Simulation summary

DFT-r2SCAN predicts that Al_Si (next to 1 Ge, 4 Si and 5 W) in tetragonal WGeSi (space group P4mm) (1 out of 16) has a lattice parameter along the a axis of 3.268 Å, a c-axis lattice parameter of 16.04 Å, an average distance from the impurity site to the 10 nearest atoms of 2.653 Å and a relative variation of the volume per atom of 0.282 %.
DFT-r2SCAN predicts that Te_As in tetragonal Ca4AsS2Cl (space group I4/mmm) (1 out of 4) has a lattice parameter along the a axis of 5.796 Å, a c-axis lattice parameter of 11.68 Å, an average distance from the impurity site to the 6 nearest atoms of 3.002 Å and a relative variation of the volume per atom of 0.687 %.
DFT-r2SCAN predicts that Y_Ba in hexagonal BaPdTe (space group P6_3/mmc) (1 out of 8) has a lattice parameter along the a axis of 4.695 Å, a c-axis lattice parameter of 8.980 Å, an average distance from the impurity site to the 12 nearest atoms of 3.405 Å and a relative variation of the volume per atom of -2.881 %.
DFT-r2SCAN predicts that hexagonal La3Pt2NiSn3 (space group P-62m) has a lattice parameter along the a axis of 7.690 Å, a c-axis lattice parameter of 4.110 Å, a density ρ of 9.638 g/cc, a mean NN distance of 2.921 Å and a min. internuclear distance of 2.749 Å.
DFT-r2SCAN gives Li_Sn in hexagonal Ti2Sn (space group P6_3/mmc) (1 out of 12) a lattice parameter along the a axis of 4.710 Å, a c-axis lattice parameter of 5.631 Å, an average distance from the impurity site to the 11 nearest atoms of 2.892 Å and a relative variation of the volume per atom of -0.622 %.
DFT-r2SCAN gives Fe_Ru in tetragonal MgRuNi2C (space group P4/mmm) (1 out of 6) a lattice parameter along the a axis of 3.814 Å, a c-axis lattice parameter of 3.945 Å, an average distance from the impurity site to the 2 nearest atoms of 1.893 Å and a relative variation of the volume per atom of -0.456 %.
Experimentally, Cs2P2MnSe6 (P21/c) has a = 6.476, b = 13.006 Å (single crystal, 296 K, single-crystal X-ray diffraction, on the paper's own axes). DFT-r2SCAN predicts that monoclinic Cs2P2MnSe6 (space group P2_1/c) has a lattice parameter along the a axis of 6.468 Å, a b lattice parameter of 13.19 Å, a c-axis lattice parameter of 10.05 Å and an interaxial angle β in the conventional cell of 126.5 degrees.
DFT-r2SCAN gives Mn substituting for Cu in Ti3CuAl2 (space group P2/m) (1 in 4) a lattice parameter along the a axis of 4.790 Å, a b lattice parameter of 5.593 Å, a c-axis lattice parameter of 6.856 Å, an average distance from the impurity site to the 12 nearest atoms of 2.731 Å and a relative variation of the volume per atom of -0.394 %.
DFT-r2SCAN predicts that tetragonal Zr2Ni2Au (space group P4/mbm) has a lattice parameter along the a axis of 7.000 Å, a c-axis lattice parameter of 3.315 Å, a density ρ of 10.16 g/cc, a mean NN distance of 2.576 Å and a min. internuclear distance of 2.459 Å.
DFT-r2SCAN predicts that a vanadium dopant on a titanium site in tetragonal TiNbSi2As2 (space group P4mm) (1 out of 4) has a lattice parameter along the a axis of 3.473 Å, a c-axis lattice parameter of 7.834 Å, an average distance from the impurity site to the 9 nearest atoms of 2.620 Å and a relative variation of the volume per atom of -1.111 %.
DFT-r2SCAN predicts that Ga substituting for Zn in Ta2MoZn (space group P4/mmm) (1 in 8) has a lattice parameter along the a axis of 3.278 Å, a c-axis lattice parameter of 6.082 Å, an average distance from the impurity site to the 14 nearest atoms of 2.969 Å and a relative variation of the volume per atom of 0.140 %.
DFT-PBEsol gives Mo_Ru (site 4 of 5) in trigonal Ru5Co3 (space group P3m1) (doped with 5% molybdenum) a lattice parameter along the a axis of 2.644 Å, a c-axis lattice parameter of 16.35 Å, an average distance from the impurity site to the 12 nearest atoms of 2.621 Å and a relative variation of the volume per atom of 0.428 %.